Rb2K2SeS in Pmn21 | r2SCAN | a: 5.090 Å | lattice constant b: 8.395 Å | c: 9.634 Å | mass density: 2.906 g/cm^3 | average nearest-neighbor distance: 3.267 Å | shortest K–X distance (X in the first shell): 3.169 Å
TaNi2Si2 in I4/mmm | r2SCAN (remark: without LO-TO splitting) | maximum zone-center phonon frequency (no LO-TO splitting): 564 1/cm
VMoP2 in P-3m1 | SCAN+rVV10 | average volume per atom: 14 Å³/atom
VPd in P4/mmm | r2SCAN+SOC | N(E) within ~0.2 eV of EF: 0.887 states/eV per atom | average Fermi velocity: 4.046 10⁵ m/s | Drude plasma energy ħω_p averaged over directions: 5.627 eV | ωp (basal plane): 5.641 eV | Drude ħω_p (c-axis component): 5.599 eV | ⟨ρλ⟩ (orientational average): 7.211 10⁻¹⁶ Ω m²
VMo4 in R-3m | PBEsol+DMFT | calculated energy band gap: 0.0 eV
Cd2Hg4STe5 in P3m1, uniaxially strained by +1% along [1-100] | PBEsol | frequency of the lowest Γ-point optical mode (negative values denote imaginary frequencies): 14.81 1/cm
CdMg2SeTe2 in C222 | HSE06 (remark: doubtful: the cell is unstable against strain in DFT) | bulk modulus: 47 GPa
TaTiV2N4 in Pmm2 | r2SCAN | mass density: 8.517 g/cm^3 | average nearest-neighbor distance: 2.103 Å | a: 2.835 Å | lattice constant b: 5.427 Å | c: 4.901 Å | average nearest-neighbor distance at the 6-coordinate Ti site: 2.117 Å
diantimony triselenide (Sb2Se3) in P21/m | PBEsol (remark: without LO-TO splitting) | maximum zone-center phonon frequency (no LO-TO splitting): 211 1/cm [measured: Sb2Se3 (orthorhombic Pbnm, Pnma): highest zone-centre phonon = 213.3 cm⁻¹ (single crystal, Raman spectroscopy)]
ordered In0.5Al0.5P in P-4m2, -3% (100) biaxial strain | GW (G0W0@HSE06) | calculated energy band gap: 1.9 eV [measured: In0.5Al0.5P (zincblende random alloy, F-43m): smallest direct gap = 2.6 eV (film, low-temperature optical absorption)]
MnCoPtNi in Pmmm, +0.75% (001) biaxial strain | MVS | total magnetic moment per atom: 1.7 μB per atom
Pb2Sn2SeTe3 in R3m | HSE06 | calculated energy band gap: 0.5 eV
Ge3C in R-3m | PET-OMat-S (machine-learned potential) | frequency of the lowest Γ-point optical mode (negative values denote imaginary frequencies): 48.18 1/cm
LaAg2Al2 in I4/mmm | PBEsol | bulk modulus: 84 GPa
Y2Si3Al3 in Pmmm | PBEsol (remark: without LO-TO splitting) | maximum zone-center phonon frequency (no LO-TO splitting): 309 1/cm
Rb2HfBr6 in Fm-3m | DD-r2SCANH | calculated energy band gap: 5.8 eV
SrRuIrSe6 in P312 | PBEsol+SOC | N(E) within ~0.2 eV of EF: 0.474 states/eV per atom
B3GaP4 in P3m1 | PBEsol | average volume per atom: 13 Å³/atom
AgCu3O2 in P2 | r2SCAN (remark: without LO-TO splitting) | maximum zone-center phonon frequency (no LO-TO splitting): 673 1/cm
Cd3SeTe2 in Immm | PET-OMAD-S (machine-learned potential) | average volume per atom: 25 Å³/atom
AgAu5Sn2 in I4/mmm | PBEsol | N(E) within ~0.2 eV of EF: 0.352 states/eV per atom
ordered AlP0.2Sb0.8 in R3m | vdW-DF2 (remark: without LO-TO splitting) | maximum zone-center phonon frequency (no LO-TO splitting): 385 1/cm
Mg5CdS6 in C2/m | r2SCAN | formation energy: -1.5 eV/atom
CaAg2S2 in P-3m1 | PBEsol | bulk modulus: 71 GPa
BaPdGe3 in I4mm | r2SCAN (remark: without LO-TO splitting) | maximum zone-center phonon frequency (no LO-TO splitting): 202 1/cm
Hf2TiCN2 in Imm2 | rMS-RPBEl (remark: doubtful: it includes the strain energy of another functional's geometry) | formation energy: -1.4 eV/atom
Cd4Zn2STe5 in P3m1 | PET-OMat-S+D3(BJ) (machine-learned potential) (remark: without LO-TO splitting) | maximum zone-center phonon frequency (no LO-TO splitting): 276 1/cm
Pd3Au in R-3m | r2SCAN | average volume per atom: 16 Å³/atom
Sr3AsBr3 in Pm-3m | PBEsol | bulk modulus: 33 GPa
Zn4OTe3 in P-43m | MS2 | N(E) within ~0.4 eV of EF: 0.302 states/eV per atom
KBa2TaO5 in Immm | MACE-MPA-0 (machine-learned potential) | frequency of the lowest Γ-point optical mode (negative values denote imaginary frequencies): -71.05 1/cm
Co2PdPt in P4/mmm | PBEsol | total magnetic moment per atom: 1.1 μB per atom